LiCr<sub>3</sub>O<sub>8</sub> (Pnnm) was studied in hybrid DFT (HSE06), where its formation energy per atom equals -1.72 eV/atom.
Within DFT (r2SCAN), alpha-Sr2VO4 (I4/mmm) (remark: the magnetic order is undecided) is found to have a largest atomic magnetic moment of 0.79 μ_B, a μ<sub>0M</sub> of 0.13 T, an abs((N_↑ − N_↓)/(N_↑ + N_↓)) at E<sub>F</sub> of 99 % and an energy change from FM to the most stable non-FM ordering of 0.0 meV per magnetic atom.
Within DFT (r2SCAN), a sodium interstitial in SrAl<sub>2</sub>O<sub>4</sub> (strontium aluminate) (P2<sub>1</sub>) is found to have a ΔV<sub>rel</sub>(Na_i) of 14.7 Å^3 and a Δμ<sub>tot</sub> of the cell upon incorporation of a single Na atom of 0.00 μ_B.
Zr<sub>4</sub>Al<sub>3</sub>Ge (Pmm2) was studied in DFT (r2SCAN), where its bulk modulus B equals 116 GPa.
Within r2SCAN+rVV10, SrMo<sub>2</sub>O<sub>5</sub>(SeO<sub>3</sub>)<sub>2</sub> (P-1) is found to have a formation energy per atom of -1.87 eV/atom.
Within r2SCAN, against HSE06's band edges, V on Ga's site in Ga7AlP8 (F-43m) is found to have a donor ionization energy of 2.20 eV, an acceptor charge transition level referenced to the VBM of 1.78 eV and a trap depth of the deepest defect level, relative to the nearest band edge of 0.49 eV.
Cu<sub>3</sub>Au<sub>4</sub> (I4/mmm) was studied in DFT (r2SCAN), where its ρ equals 15.52 g/cm^3, its energy above the convex hull of competing phases equals 22 meV atom⁻¹, its cohesive energy E<sub>c</sub> equals 3.63 eV/atom and its density of states at the Fermi level equals 0.28 per eV per atom.
Fe<sub>6</sub>Al<sub>2</sub>B (P-62m) was studied in DFT (r2SCAN), where its Wulff shape elongation equals 1.118, its ECS flatness equals 1, its percentage area of the main crystallographic form in the equilibrium habit equals 31 %, its weighted surface energy γ̄ (Wulff shape) equals 2.21 J/m², its E<sub>f</sub> of a 5 nm nanoparticle equals 0.028 eV/atom and its sphericity Ψ of the equilibrium particle shape equals 0.97.
In3Sn (C2/m) was studied in r2SCAN+rVV10, where its cell volume per atom equals 26.0 Å³/atom.
LaHf<sub>4</sub>N<sub>6</sub> (Cmcm) was studied in DFT (r2SCAN), where its formation energy per atom equals -1.92 eV/atom.
Within DFT (r2SCAN), OsSi<sub>15</sub>C<sub>16</sub> (Cm) is found to have a magnetization M of 0.00 μB/atom.
Within DFT (r2SCAN), LaMgGe2 (I41/amd) is found to have a cell volume per atom of 22.9 Å³/atom.
τ-Ni<sub>21</sub>Sn<sub>2</sub>B<sub>6</sub> was studied in DFT (r2SCAN), where its bulk modulus B equals 236 GPa.
Hg<sub>3</sub>Cd<sub>8</sub>SnS<sub>12</sub> (P1) (gap: HSE06, wavelength: 589, thickness: 500) was studied in r2SCAN with independent particles and HSE06's gap, at long wavelengths, where its static refractive index in the independent-particle approximation equals 2.52 and its Δn(ω→0) in the IPA equals 0.060.
Within DFT (r2SCAN), MgAl(HPO<sub>4</sub>)(PO<sub>4</sub>)·2H<sub>2</sub>O (P2<sub>1</sub>) is found to have a computed energy gap of 6.02 eV.
Copper on the bismuth site in Bi<sub>24</sub>V<sub>2</sub>O<sub>41</sub> (P222) was studied in r2SCAN, against HSE06's band edges, where its acceptor charge transition level referenced to the VBM equals 0.67 eV and its trap depth of the deepest defect level, relative to the nearest band edge equals 1.23 eV.
The (041) face of TiPtZn<sub>2</sub> (Cmcm) was studied in DFT (r2SCAN), where its surface energy per unit area equals 1.48 J/m².
Within optB86b-vdW, NaTlO (C2/m) is found to have a cell volume per atom of 19.0 Å³/atom.
Within hybrid DFT (HSE06), KTa(PO<sub>4</sub>)<sub>2</sub> (C2/m) is found to have a computed energy gap of 5.04 eV.
Within hybrid DFT (HSE06), KAg2PS4 (I-42m) is found to have a computed energy gap of 2.21 eV. When it is measured, the optical gap is 2.92 eV (at an unstated temperature, from a Tauc plot).
Within DFT (r2SCAN), KGdSiS<sub>4</sub> (P2<sub>1</sub>/m) is found to have a computed energy gap of 2.70 eV.
Ca<sub>3</sub>Fe<sub>3</sub>SbSi<sub>2</sub>O<sub>14</sub> (P321) was studied in hybrid DFT (HSE06), where its cell volume per atom equals 12.7 Å³/atom.
Within hybrid DFT (HSE06), RhAs<sub>2</sub> (rhodium diarsenide) (P2<sub>1</sub>/c) is found to have a computed energy gap of 0.74 eV. In experiments on it, the optical gap is 1.15 eV (300 K, direct).
PbCu<sub>2</sub>SiS<sub>4</sub> (P3<sub>2</sub>21) was studied in DFT-PBEsol, where its cell volume per atom equals 19.4 Å³/atom.